1. Ca2CuGe in Amm2: PET-OMat-S (machine-learned potential) bulk modulus B 41 GPa
2. ordered In0.75Al0.25Sb in No. 25: PET-OMAD-S+D3(BJ) (machine-learned potential) bulk modulus B 49 GPa
3. Au2AsPO8 in No. 5: SevenNet-l3i5 (machine-learned potential) bulk modulus B 26 GPa
4. 4H-carborundum, initially P63mc: PET-OMat-S (machine-learned potential) bulk modulus B 213 GPa; vs observed: bulk modulus 220 GPa (4H, 300 K)
5. WTiO5 in No. 31: SevenNet-l3i5 (machine-learned potential) bulk modulus B 144 GPa
6. SnOS in No. 198: optB88-vdW bulk modulus B 89 GPa
7. cubic vanadium(III) nitride: DFT-PBE bulk modulus B 317 GPa; vs observed: VN (Fm-3m): bulk modulus 268 GPa (single crystal, film, Voigt-Reuss-Hill average of measured single-crystal elastic constants)
8. Si3As4 in P-43m: DFT (LDA) bulk modulus B 64 GPa
9. TaSbO5 in No. 63: CHGNet 0.3.0 (machine-learned potential) bulk modulus B 175 GPa
10. Zn2CdHgTe4 in P-42m: Stillinger-Weber (force field) bulk modulus B 47 GPa
11. SnZrSr2O6 in No. 38: rigid-ion Morse (force field) (remark: doubtful) bulk modulus B 168 GPa
12. scandium(III) nitride in No. 225, lattice fixed to that of TiN: DFT-PBEsol bulk modulus B 421 GPa; vs observed: ScN (Fm-3m): bulk modulus 221 GPa (powder, synchrotron XRD in a diamond anvil cell to 53.9 GPa)
13. AlTi3Si in No. 221: DFT-PBE bulk modulus B 93 GPa
14. Rb2Cs2PI in R-3m: PET-MAD-S 1.6 (machine-learned potential) bulk modulus B 8 GPa
15. Hg6SSe5 in No. 156: Stillinger-Weber (force field) bulk modulus B 54 GPa
16. Fe3Mn in No. 65: SevenNet-0 (machine-learned potential) bulk modulus B 212 GPa
17. Ta3Zr2 in No. 166: PET-OMat-S (machine-learned potential) bulk modulus B 133 GPa
18. Ga2InSb3 in No. 44, pressure: 1 GPa: PET-MAD-S 1.6 (machine-learned potential) bulk modulus B 50 GPa
19. rock-salt BaS in Fm-3m: DFT-PBE bulk modulus B 42 GPa; vs observed: bulk modulus 39.42 GPa (powder)
20. zinc-blende ZnS in No. 216: DFT-PBE bulk modulus B 70 GPa; vs observed: bulk modulus 75 GPa (zincblende)
21. rock-salt zinc monoselenide: DFT (LDA) bulk modulus B 93 GPa; vs observed: ZnSe (zincblende, F-43m): bulk modulus 62 GPa (ultrasonic)
22. WZ indium monophosphide: DFT (r2SCAN) bulk modulus B 68 GPa; vs observed: InP (F-43m): bulk modulus 71 GPa (from measured elastic constants)
23. ditantalum carbide in No. 227: PET-OMat-S (machine-learned potential) (remark: doubtful: the cell is unstable against strain in DFT) bulk modulus B 237 GPa
24. ScBi2AlO6 in R3: DFT-PBEsol bulk modulus B 152 GPa